Ga3NP2 [No. 156] was studied in r²SCAN (remark: without LO-TO splitting), where its ω_max(Γ) equals 588 cm⁻¹. Ba2SnTiO6 [Pmm2] was studied in HSEsol, where its calculated E_g (direct) equals 4.123 eV. As measured, Ga0.75Al0.25As (alloy, F-43m) has a band gap of 1.81 eV (film, 300 K, direct, reflectivity). Within PBE0+D4, ordered Ga0.75Al0.25As [No. 115] is found to have a calculated E_g (direct) of 2.187 eV. Within rev-vdW-DF2, PbSi3C3Sn [No. 156] (-1.5% [11-20] uniaxial strain) (remark: doubtful: the cells may differ in a second way, such as a distortion that only some of them made, so their differences needn't come from the stated change) is found to have a crystal density of 6.033 g/cm3 and a strain averaged over the two transverse directions of 0.143 %. Within PBE+D3(BJ), WSSe [No. 44] is found to have a V/N of 18.7 Å^3/atom. MgAl2SnO6 [No. 164] ((0001) in-plane biaxial strain of -3%) was studied in PBE+D3(BJ) (remark: doubtful: the gap is so narrow that the bands may be inverted), where its average electron effective mass equals 0.42 m₀. Al3P2As [P3m1] (-0.75% uniaxial strain along [1-100]) was studied in GFN1-xTB (tight binding), where its strain energy equals 0.354 meV atom⁻¹ and its uniaxial stress (tension positive) equals -0.709 GPa. ordered W0.5Mo0.5O3 [No. 129] (P4/nmm ordered phase, 100% dissimilar pairs) was studied in GGA-PBE, where its calculated E_g equals 0.23 eV. Zn3GaAlO6 [No. 160] was studied in SevenNet-0 (machine-learned potential), where its elastic modulus C44 equals 46.98 GPa, its Poisson's ratio (Hill) equals 0.371, its longitudinal sound velocity v_l (polycrystalline) equals 6.445 km/s, its polycrystalline transverse sound velocity equals 2.920 km/s and its θ_D from the mean sound velocity equals 437.5 K. W2NbCN2 [No. 156] was studied in PET-OMAD-S (machine-learned potential), where its bulk modulus K equals 337 GPa. Within PET-OMAD-S (machine-learned potential), ordered Mg0.5Cd0.5S0.5Te0.5 [No. 156] ((0001) in-plane biaxial strain of +1%) is found to have a V/N of 28.8 Å^3/atom. YNb [No. 187] was studied in GGA-PBEsol, where its θ_D from the mean sound velocity equals 212.4 K. Measurements on InN (P63mc) find a volume of 15.39 Å³/atom (diffraction). wurtzite InN [P63mc] was studied in GFN1-xTB (tight binding), where its V/N equals 17.4 Å^3/atom. In experiments on unstrained TiO2 (anatase, I41/amd), the smallest direct gap is 3.5 eV. Within DFT-LDA, titanium dioxide (TiO2) [No. 154] (+1.5% equibiaxial strain in (0001), other strain components zero) is found to have a calculated E_g (direct) of 3.700 eV. Within DFT-LDA, TiNiSi2 [No. 123] (+3% equibiaxial strain in (001), other strain components zero) (remark: without LO-TO splitting) is found to have an ω_max(Γ) of 391 cm⁻¹. SnSi2Ge3 [No. 119] (+3% equibiaxial strain in (001), other strain components zero) was studied in PET-OMat-S (machine-learned potential), where its strain energy equals 17.54 meV atom⁻¹ and its average in-plane normal stress (+ tensile, − compressive) equals 3.579 GPa. Within GGA-PBEsol, TiIrO4 [No. 14] (-1% [001] uniaxial strain) is found to have a d_max from O to its first coordination shell of 2.015 Å and a strain averaged over the two transverse directions of 0.388 %. titanium orthosilicate (TiSiO4) [No. 65] was studied in PET-OMat-S (machine-learned potential), where its V/N equals 9.4 Å^3/atom. BiSc2AlO6 [No. 146] was studied in r²SCAN, where its m_h* (harmonic average over directions) equals 3.670 m₀. In3AsSb2 [No. 156] was studied in DFT-LDA (remark: doubtful), where its D(E) averaged from about 0.2 eV below to about 0.2 eV above E_F equals 0.044 states/eV per atom. In the lab, Y2O3 (Ia-3) shows a volume of 14.89 Å³/atom (diffraction). Within SevenNet-l3i5 (machine-learned potential), Y2O3 [P-4m2] is found to have a V/N of 16.1 Å^3/atom. In the lab, TlCl (Pm-3m) shows a volume of 29.68 Å³/atom (diffraction). TlCl [Fm-3m] was studied in GGA-PBE, where its V/N equals 34.7 Å^3/atom. ordered GaP0.5As0.5 [No. 115] (+1.5% [110]/[001] shear strain) was studied in MACE-MPA-0 (machine-learned potential), where its strain energy equals 0.790 meV atom⁻¹ and its shear stress τ equals 0.758 GPa. Within HSE06@PBE, KLaZr2O6 [Pmm2] (at 2 GPa) is found to have a calculated E_g (direct) of 5.461 eV.